Relaxed structures from a DFT study of Ge on Zr's site in ZrSiO4 (I41/amd)

They can include metastable forms and reference structures, such as a clean host or a free molecule. Learned potentials proposed many of the starting structures, and made any amorphous part.

A periodic cell (GeO64Si16Zr15), relaxed in DD-RSH-CAM with forces of up to 0.12 eV/Å left:
96
Lattice="6.6226 -6.6226 5.988 6.6226 6.6226 5.988 -6.6226 -6.6226 5.988" pbc="T T T"
O -1.208 -1.659 2.663
O 1.209 -1.659 2.663
Si 0 -1.66 3.736
Zr 3.321 1.651 3.749
O 3.402 -2.864 4.189
O 3.404 -0.456 4.189
O 0 -2.862 4.822
O 0 -0.458 4.824
Zr 0 -4.971 5.247
Si 3.486 -1.66 5.277
O -4.522 -4.964 5.66
O -2.107 -4.962 5.667
O 2.107 -4.963 5.666
O 4.522 -4.964 5.659
O 2.107 1.643 5.667
O 4.522 1.644 5.659
O 2.243 -1.659 6.335
O 4.721 -1.659 6.377
Si -3.32 -4.967 6.742
Si 3.32 -4.968 6.741
Zr 0 -1.66 6.724
Si 3.321 1.648 6.742
Zr 6.624 4.964 6.726
O 6.623 -6.043 7.14
O 0 -3.737 7.139
Ge 6.623 -1.663 7.13
O 6.623 2.722 7.14
O 0 -6.152 7.162
O 6.622 -3.563 7.185
O 6.623 0.239 7.184
O -3.321 -6.176 7.823
O 3.321 -6.176 7.823
O -3.334 -3.758 7.817
O 3.335 -3.758 7.817
O 3.334 0.44 7.818
O 3.323 2.857 7.823
Zr -3.289 -8.283 8.248
Zr 3.289 -8.283 8.249
Si 0 -4.938 8.227
Si 6.623 -4.852 8.23
Zr 3.309 -1.659 8.247
Si 6.623 1.529 8.229
O -1.203 -8.287 8.616
O 1.203 -8.287 8.616
O -1.2 -1.66 8.636
O 1.201 -1.66 8.636
O 5.446 -1.661 8.7
O 7.8 -1.66 8.7
O -1.218 -4.901 9.285
O 1.219 -4.901 9.285
O 5.417 -4.909 9.313
O 7.828 -4.909 9.313
O 5.418 1.588 9.312
O 7.828 1.588 9.313
Si 0 -8.281 9.723
Zr 3.301 -4.971 9.738
Si 0 -1.659 9.736
Zr 3.303 1.653 9.739
Zr 9.942 1.653 9.737
Si 6.623 -1.66 9.82
O 3.221 -9.486 10.177
O 3.219 -7.078 10.177
O 3.308 -2.865 10.158
O 9.938 -2.864 10.158
O 3.308 -0.454 10.158
O 9.938 -0.454 10.158
O 0 -9.574 10.649
O 0 -6.979 10.634
O 0 -2.86 10.823
O 0 -0.456 10.821
O 6.623 -2.87 10.862
O 6.623 -0.45 10.862
Zr 0.001 -11.53 11.186
Zr 0 -5.031 11.185
Zr 6.622 -4.971 11.235
Si 3.3 -1.659 11.238
Si 9.945 -1.659 11.238
Si 3.137 -8.282 11.266
O 2.1 -4.978 11.647
O 4.516 -4.98 11.655
O 4.38 -8.282 12.323
O 2.092 -1.659 12.312
O 4.51 -1.659 12.31
O 8.736 -1.659 12.31
O 11.154 -1.659 12.313
O 1.901 -8.281 12.365
Si 3.302 -4.974 12.73
Zr 6.622 -1.66 12.77
O 6.623 -6.204 13.13
O 6.623 -3.79 13.148
O 3.289 -6.183 13.806
O 3.3 -3.766 13.811
Zr 3.315 -8.282 14.234
Si 6.623 -5.002 14.216
O 5.405 -5.033 15.275
O 7.841 -5.032 15.275

A periodic cell (GeO64Si16Zr15, charge -1, net moment 1 μB), relaxed in DD-RSH-CAM with forces of up to 0.16 eV/Å left:
96
Lattice="6.6226 -6.6226 5.988 6.6226 6.6226 5.988 -6.6226 -6.6226 5.988" pbc="T T T"
O -1.21 -1.658 2.669
O 1.211 -1.657 2.67
Si 0 -1.657 3.742
Zr 3.318 1.661 3.742
O 3.326 -2.863 4.163
O 3.325 -0.45 4.162
O 0 -2.868 4.815
O 0 -0.447 4.813
Zr 0 -4.975 5.238
Si 3.332 -1.656 5.247
O -4.512 -4.971 5.657
O -2.1 -4.966 5.662
O 2.102 -4.965 5.661
O 4.513 -4.971 5.656
O 2.101 1.652 5.66
O 4.514 1.657 5.657
O 2.104 -1.657 6.306
O 4.521 -1.655 6.344
Si -3.311 -4.968 6.736
Si 3.312 -4.968 6.736
Zr -0.001 -1.654 6.74
Ge 6.623 -1.653 6.73
Si 3.311 1.654 6.735
Zr 6.624 4.966 6.733
O 0.001 -3.757 7.15
O 6.624 -3.761 7.127
O 6.623 0.447 7.127
O 0.001 -6.171 7.16
O 6.623 -6.176 7.166
O 6.622 2.86 7.166
O -3.313 -6.179 7.811
O 3.314 -6.178 7.81
O -3.308 -3.766 7.816
O 3.309 -3.767 7.816
O 3.309 0.453 7.816
O 3.314 2.865 7.81
Zr -3.305 -8.281 8.23
Zr 3.306 -8.28 8.235
Si 0.001 -4.96 8.233
Si 6.623 -4.948 8.225
Zr 3.355 -1.657 8.226
Si 6.623 1.634 8.226
O -1.211 -8.278 8.627
O 1.211 -8.278 8.626
O -1.21 -1.657 8.651
O 1.21 -1.657 8.651
O 5.377 -1.656 8.739
O 7.869 -1.656 8.739
O -1.213 -4.952 9.299
O 1.214 -4.952 9.299
O 5.416 -4.954 9.309
O 7.83 -4.954 9.309
O 5.414 1.64 9.309
O 7.831 1.641 9.309
Si 0.001 -8.279 9.714
Zr 3.308 -4.961 9.732
Si 0 -1.657 9.73
Si 6.623 -1.657 9.746
Zr 3.304 1.649 9.731
Zr 9.941 1.649 9.728
O 3.297 -9.487 10.151
O 3.298 -7.071 10.15
O 3.294 -2.869 10.16
O 9.951 -2.87 10.161
O 3.295 -0.443 10.161
O 9.952 -0.443 10.161
O 0 -9.526 10.721
O 0 -7.035 10.724
O 0 -2.866 10.809
O 6.624 -2.868 10.833
O 0 -0.447 10.809
O 6.623 -0.445 10.833
Zr 0.001 -11.548 11.233
Si 3.292 -8.279 11.234
Zr 0.001 -5.008 11.232
Zr 6.621 -4.962 11.228
Si 3.304 -1.656 11.227
Si 9.942 -1.657 11.227
O 2.109 -4.966 11.645
O 4.522 -4.97 11.649
O 2.103 -8.278 12.331
O 4.518 -8.28 12.294
O 2.101 -1.656 12.309
O 4.515 -1.656 12.299
O 8.732 -1.656 12.3
O 11.144 -1.657 12.311
Si 3.312 -4.967 12.724
Zr 6.622 -1.658 12.723
O 6.623 -6.178 13.138
O 6.624 -3.764 13.149
O 3.313 -6.17 13.804
O 3.308 -3.758 13.799
Zr 3.269 -8.278 14.214
Si 6.623 -4.975 14.221
O 5.41 -4.985 15.287
O 7.836 -4.985 15.287

A periodic cell (GeO64Si16Zr15, charge -2), relaxed in DD-RSH-CAM with forces of up to 0.17 eV/Å left:
96
Lattice="6.6226 -6.6226 5.988 6.6226 6.6226 5.988 -6.6226 -6.6226 5.988" pbc="T T T"
O -1.216 -1.658 2.68
O 1.217 -1.657 2.679
Si 0 -1.657 3.742
Zr 3.319 1.662 3.742
O 3.296 -2.865 4.152
O 3.295 -0.448 4.152
O 0 -2.874 4.804
O 0 -0.44 4.804
Zr 0.001 -4.966 5.248
Si 3.256 -1.656 5.236
O -4.508 -4.971 5.652
O -2.099 -4.964 5.667
O 2.099 -4.965 5.667
O 4.509 -4.971 5.653
O 2.1 1.652 5.668
O 4.509 1.657 5.653
O 2.017 -1.657 6.272
O 4.387 -1.654 6.357
Si -3.311 -4.967 6.735
Si 3.312 -4.967 6.736
Ge 6.623 -1.651 6.733
Si 3.313 1.654 6.736
Zr 6.622 4.966 6.72
Zr 0.001 -1.657 6.752
O 6.624 -3.894 7.113
O 0 -3.763 7.148
O 6.624 0.578 7.113
O 6.623 -6.264 7.201
O 0 -6.171 7.17
O 6.623 2.949 7.199
O -3.314 -6.18 7.804
O 3.315 -6.18 7.804
O -3.309 -3.771 7.819
O 3.309 -3.77 7.819
O 3.308 0.458 7.82
O 3.315 2.867 7.805
Zr -3.313 -8.278 8.228
Zr 3.313 -8.279 8.224
Si 0 -4.958 8.238
Si 6.623 -5.024 8.235
Zr 3.355 -1.656 8.22
Si 6.623 1.71 8.234
O -1.215 -8.279 8.609
O 1.215 -8.279 8.61
O -1.212 -1.656 8.656
O 1.213 -1.656 8.657
O 5.327 -1.656 8.831
O 7.918 -1.656 8.831
O 5.415 -4.984 9.32
O 7.831 -4.984 9.319
O -1.224 -4.938 9.288
O 1.224 -4.938 9.289
O 5.416 1.67 9.319
O 7.83 1.67 9.319
Si 0 -8.28 9.697
Zr 3.304 -4.96 9.728
Si 0 -1.656 9.73
Zr 3.304 1.647 9.73
Zr 9.942 1.647 9.731
Si 6.623 -1.657 9.761
O 3.327 -9.486 10.14
O 3.329 -7.072 10.14
O 3.281 -2.881 10.172
O 9.965 -2.881 10.172
O 3.281 -0.432 10.171
O 9.965 -0.432 10.171
O 0 -9.575 10.628
O 0.001 -6.986 10.631
O 0.001 -2.869 10.803
O 0.001 -0.444 10.803
O 6.622 -2.871 10.851
O 6.622 -0.443 10.851
Zr 0 -11.548 11.24
Si 3.367 -8.279 11.225
Zr 0 -5.01 11.239
Zr 6.624 -4.97 11.233
Si 3.302 -1.656 11.221
Si 9.944 -1.657 11.221
O 2.115 -4.965 11.64
O 4.523 -4.971 11.655
O 2.236 -8.277 12.346
O 4.606 -8.279 12.261
O 2.108 -1.657 12.313
O 4.514 -1.657 12.29
O 8.731 -1.657 12.289
O 11.139 -1.657 12.312
Si 3.311 -4.969 12.724
Zr 6.624 -1.656 12.725
O 6.623 -6.171 13.135
O 6.622 -3.765 13.158
O 3.315 -6.165 13.808
O 3.308 -3.756 13.792
Zr 3.268 -8.28 14.209
Si 6.623 -4.977 14.227
O 5.398 -4.999 15.276
O 7.847 -4.998 15.276

A periodic cell (GeO64Si16Zr15, charge +1, net moment 1 μB), relaxed in HSE06 with forces of up to 0.12 eV/Å left:
96
Lattice="6.6226 -6.6226 5.988 6.6226 6.6226 5.988 -6.6226 -6.6226 5.988" pbc="T T T"
O -1.218 -1.661 2.678
O 1.205 -1.661 2.666
Zr 3.304 1.647 3.746
Si -0.002 -1.662 3.752
O 3.36 -2.871 4.169
O 3.36 -0.442 4.17
O 0.008 -2.873 4.831
O 0.008 -0.448 4.83
Zr 0 -4.973 5.245
Si 3.41 -1.658 5.246
O -4.532 -4.952 5.672
O -2.097 -4.956 5.664
O 2.1 -4.966 5.664
O 4.533 -4.948 5.668
O 2.097 1.649 5.661
O 4.528 1.647 5.664
O 2.206 -1.657 6.338
O 4.687 -1.66 6.309
Ge 6.587 -1.677 6.343
Si -3.313 -4.958 6.745
Si 3.317 -4.962 6.746
Zr 0.04 -1.661 6.729
Si 3.313 1.652 6.745
Zr 6.62 4.961 6.767
O 6.626 -3.561 7.12
O 6.641 0.229 7.14
O -0.003 -6.172 7.171
O 6.619 -6.065 7.155
O 0.002 -3.737 7.162
O 6.622 2.74 7.156
O -3.32 -6.177 7.823
O 3.323 -6.181 7.826
O -3.304 -3.74 7.824
O 3.317 -3.745 7.822
O 3.319 0.432 7.818
O 3.314 2.869 7.826
Zr -3.322 -8.283 8.231
Zr 3.31 -8.28 8.249
Si -0.001 -4.953 8.24
Si 6.619 -4.813 8.211
Si 6.622 1.491 8.216
Zr 3.351 -1.656 8.268
O -1.226 -8.279 8.622
O 1.214 -8.278 8.622
O -1.179 -1.665 8.655
O 1.232 -1.659 8.652
O 5.388 -1.653 8.752
O 7.943 -1.753 8.929
O -1.216 -4.954 9.321
O 1.21 -4.963 9.323
O 5.411 -4.886 9.304
O 7.833 -4.882 9.299
O 5.41 1.573 9.305
O 7.835 1.553 9.305
Si -0.006 -8.28 9.66
Zr 3.312 -4.964 9.738
Si 0.033 -1.662 9.748
Zr 3.312 1.65 9.739
Zr 9.932 1.656 9.739
Si 6.54 -1.663 9.822
O 3.229 -9.492 10.179
O 3.229 -7.068 10.179
O 3.281 -2.875 10.17
O 9.924 -2.851 10.157
O 3.279 -0.439 10.171
O 9.995 -0.433 10.165
O -0.004 -9.47 10.78
O -0.007 -7.099 10.788
O 0.011 -2.871 10.836
O 0.011 -0.452 10.835
O 6.612 -2.879 10.871
O 6.603 -0.441 10.868
Zr 0.002 -11.606 11.227
Zr 0.004 -4.964 11.23
Zr 6.622 -4.976 11.232
Si 3.289 -1.657 11.242
Si 9.949 -1.638 11.25
Si 3.177 -8.28 11.261
O 2.091 -4.984 11.657
O 4.526 -4.984 11.653
O 4.414 -8.279 12.324
O 2.077 -1.659 12.326
O 4.508 -1.66 12.312
O 11.165 -1.666 12.324
O 8.728 -1.64 12.31
O 1.902 -8.282 12.357
Si 3.308 -4.98 12.732
Zr 6.618 -1.655 12.734
O 6.624 -6.204 13.149
O 6.623 -3.767 13.157
O 3.306 -6.201 13.807
O 3.303 -3.763 13.811
Zr 3.407 -8.274 14.244
Si 6.624 -4.985 14.226
O 5.41 -4.983 15.306
O 7.835 -4.981 15.309

A periodic cell (GeO64Si16Zr15, charge +1, net moment 1 μB), relaxed in DD-RSH-CAM:
96
Lattice="6.6226 -6.6226 5.988 6.6226 6.6226 5.988 -6.6226 -6.6226 5.988" pbc="T T T"
O -1.212 -1.66 2.682
O 1.196 -1.66 2.666
Zr 3.308 1.651 3.748
Si -0.002 -1.66 3.753
O 3.365 -2.865 4.167
O 3.364 -0.452 4.168
O 0.013 -2.861 4.836
O 0.013 -0.457 4.834
Zr -0.001 -4.971 5.248
Si 3.421 -1.659 5.241
O -4.522 -4.956 5.671
O -2.104 -4.953 5.665
O 2.106 -4.966 5.665
O 4.524 -4.958 5.668
O 4.522 1.642 5.667
O 2.106 1.65 5.662
O 2.23 -1.658 6.34
O 4.703 -1.661 6.291
Ge 6.585 -1.674 6.299
Si -3.313 -4.957 6.745
Si 3.316 -4.963 6.747
Zr 0.063 -1.66 6.731
Si 3.314 1.647 6.746
Zr 6.621 4.962 6.767
O 6.626 -3.571 7.115
O 6.635 0.254 7.125
O 0 -6.162 7.174
O 6.62 -6.055 7.156
O 0.006 -3.74 7.166
O 6.621 2.738 7.156
O -3.32 -6.168 7.823
O 3.316 -6.174 7.827
O 3.321 -3.752 7.821
O -3.307 -3.745 7.822
O 3.318 0.436 7.82
O 3.317 2.859 7.825
Zr -3.325 -8.282 8.229
Zr 3.312 -8.281 8.246
Si 0.001 -4.951 8.243
Si 6.62 -4.81 8.211
Si 6.62 1.495 8.214
Zr 3.363 -1.657 8.273
O -1.219 -8.28 8.616
O 1.206 -8.281 8.615
O -1.164 -1.66 8.652
O 1.234 -1.661 8.656
O 5.384 -1.655 8.747
O 7.927 -1.701 8.954
O -1.207 -4.955 9.321
O 1.205 -4.959 9.325
O 5.418 -4.886 9.304
O 7.825 -4.871 9.302
O 5.417 1.573 9.305
O 7.825 1.554 9.305
Si -0.006 -8.282 9.651
Zr 3.31 -4.966 9.74
Si 0.041 -1.661 9.748
Zr 3.311 1.65 9.739
Zr 9.933 1.653 9.738
Si 6.499 -1.66 9.836
O 3.22 -9.485 10.177
O 3.22 -7.077 10.178
O 3.284 -2.867 10.174
O 9.96 -2.855 10.161
O 9.982 -0.451 10.163
O 3.283 -0.449 10.175
O -0.009 -9.462 10.77
O -0.009 -7.109 10.778
O 0.01 -2.863 10.833
O 0.014 -0.459 10.834
O 6.589 -2.868 10.88
O 6.585 -0.451 10.88
Zr 0.003 -11.609 11.23
Zr 0.003 -4.962 11.235
Zr 6.622 -4.973 11.235
Si 3.284 -1.658 11.246
Si 9.956 -1.651 11.248
Si 3.159 -8.282 11.259
O 2.101 -4.982 11.659
O 4.52 -4.988 11.653
O 1.878 -8.284 12.34
O 4.383 -8.281 12.329
O 2.079 -1.659 12.327
O 4.495 -1.659 12.317
O 8.737 -1.655 12.304
O 11.16 -1.657 12.327
Si 3.31 -4.982 12.733
Zr 6.619 -1.657 12.737
O 6.631 -6.201 13.152
O 6.623 -3.779 13.16
O 3.311 -6.196 13.808
O 3.304 -3.773 13.812
Zr 3.425 -8.279 14.249
Si 6.625 -4.99 14.229
O 5.417 -4.989 15.307
O 7.828 -4.982 15.311

A periodic cell (GeO64Si16Zr15), relaxed in r2SCAN with forces of up to 0.20 eV/Å left:
96
Lattice="6.6226 -6.6226 5.988 6.6226 6.6226 5.988 -6.6226 -6.6226 5.988" pbc="T T T"
O -1.221 -1.659 2.671
O 1.222 -1.659 2.671
Si 0 -1.66 3.737
Zr 3.318 1.65 3.748
O 3.393 -2.877 4.191
O 3.394 -0.442 4.191
O 0 -2.874 4.815
O 0 -0.446 4.816
Zr -0.001 -4.971 5.251
Si 3.468 -1.659 5.274
O -4.534 -4.974 5.666
O -2.094 -4.963 5.672
O 2.094 -4.963 5.671
O 4.534 -4.974 5.666
O 2.094 1.644 5.671
O 4.533 1.655 5.666
O 2.206 -1.66 6.322
O 4.712 -1.659 6.364
Si -3.32 -4.969 6.742
Si 3.319 -4.968 6.742
Zr 0 -1.66 6.72
Si 3.319 1.65 6.742
Zr 6.624 4.964 6.737
O 0 -3.732 7.14
Ge 6.624 -1.66 7.063
O 0 -6.172 7.174
O 6.622 -6.094 7.156
O 6.623 -3.597 7.16
O 6.623 0.278 7.159
O 6.623 2.775 7.157
O -3.319 -6.188 7.82
O 3.318 -6.188 7.82
O -3.338 -3.745 7.812
O 3.337 -3.746 7.811
O 3.336 0.427 7.811
O 3.319 2.869 7.82
Zr -3.287 -8.282 8.249
Si 0 -4.941 8.231
Si 6.623 -4.871 8.227
Si 6.623 1.551 8.227
Zr 3.287 -8.281 8.251
Zr 3.309 -1.66 8.251
O -1.214 -8.284 8.641
O 1.215 -8.283 8.641
O -1.215 -1.659 8.646
O 1.215 -1.659 8.646
O 5.434 -1.66 8.677
O 7.812 -1.66 8.678
O -1.231 -4.901 9.285
O 1.231 -4.9 9.284
O 5.405 -4.918 9.308
O 7.84 -4.918 9.308
O 5.405 1.596 9.308
O 7.84 1.596 9.309
Si 0 -8.282 9.746
Zr 3.304 -4.972 9.738
Si 0 -1.659 9.737
Zr 3.304 1.654 9.739
Zr 9.941 1.654 9.737
Si 6.623 -1.66 9.799
O 3.23 -9.5 10.179
O 3.231 -7.064 10.179
O 3.316 -2.875 10.162
O 9.931 -2.875 10.163
O 3.316 -0.443 10.163
O 9.931 -0.443 10.163
O 0 -9.575 10.681
O 0.001 -6.983 10.675
O 0 -2.875 10.819
O 6.622 -2.88 10.845
O 0 -0.443 10.819
O 6.623 -0.44 10.845
Zr 0 -11.554 11.196
Zr 0.001 -5.008 11.195
Zr 6.622 -4.971 11.237
Si 3.306 -1.659 11.24
Si 9.94 -1.659 11.241
Si 3.156 -8.282 11.262
O 2.089 -4.968 11.654
O 4.529 -4.978 11.66
O 4.417 -8.282 12.31
O 2.088 -1.66 12.312
O 4.529 -1.659 12.307
O 8.717 -1.659 12.307
O 11.159 -1.659 12.313
O 1.911 -8.282 12.352
Si 3.303 -4.973 12.73
Zr 6.623 -1.659 12.776
O 6.622 -6.21 13.129
O 6.623 -3.77 13.16
O 3.285 -6.197 13.799
O 3.303 -3.754 13.808
Zr 3.315 -8.282 14.237
Si 6.622 -5 14.218
O 5.392 -5.039 15.273
O 7.853 -5.039 15.272
